orthorhombic PdGe by DFT (PBE) => density 8.961 g/cm³, mean distance to the nearest neighbour 2.517 Å, lattice constant a 5.814 Å, lattice constant b 3.610 Å, lattice constant c 6.322 Å, mean distance from the Pd site to its 10 nearest neighbours 2.765 Å; vs measured: a = 5.8, b = 3.5 Å (powder, X-ray diffraction, on the paper's own axes)
A15 V3Pt by SevenNet-0 (machine-learned potential) => volume 14.0 Å³/atom; vs measured: volume 13.95 Å³/atom (diffraction)
hexagonal CoAg2Cu (space group P-6m2), (0001)-plane biaxial strain: +0.5% by PET-OMat-S (machine-learned potential) => volume 14.8 Å³/atom
tetragonal ordered InP0.5As0.5 (space group P-4m2), under 1 GPa pressure by DFT (PBEsol) => lowest optical phonon at the zone centre (negative if imaginary) 61.64 cm⁻¹
tetragonal Hf2Ni2Sn (space group P4/mbm), +1.5% [100] uniaxial strain by DFT (PBE) => density of states within about 0.2 eV of the Fermi level 0.436 states/eV per atom, energy relative to the unstrained cell 1.691 meV/atom, uniaxial stress, positive in tension 2.100 GPa
η-Fe5Si3, (0001)-plane biaxial strain: +1% by DFT (PBE) => density of states within about 0.4 eV of the Fermi level 0.855 states/eV per atom, spin polarisation near the Fermi level -51.20 %, largest spin moment on one atom 1.919 μB, energy relative to the unstrained cell 2.813 meV/atom, mean in-plane stress, positive in tension 3.832 GPa; vs measured: unstrained Fe5Si3 (D8_8 (Mn5Si3 type), P63/mcm): ordered moment 1.55 μB (for Fe, 0 K, 6g site)
Pb2Hg3S5 (space group I-4m2), -3% biaxial strain in the (001) plane by DFT (PBEsol) => volume 28.2 Å³/atom
In6TeS2Se3, free-standing 2D crystal, in-plane strain: -1.2%, biaxial by DFT (PBE) => energy relative to the unstrained cell 2.202 meV/atom, mean in-plane stress, positive in tension -0.799 N/m
orthorhombic Sn2PbSi (space group Pmm2), +0.75% [010] uniaxial strain by PBE+D3 => calculated band gap 0.00 eV
tetragonal In2Te5 (space group I4/m) by DFT (PBE) => formation energy -0.33 eV/atom; vs measured: In2Te5 (phase not stated): formation enthalpy -175.3 kJ/mol (298.15 K)
rhombohedral In2NTe (space group R-3m) by PW91 => formation energy 0.21 eV/atom
GeBiSbSe4, free-standing 2D crystal by r2SCAN meta-GGA (remark: doubtful) => electron affinity 5.67 eV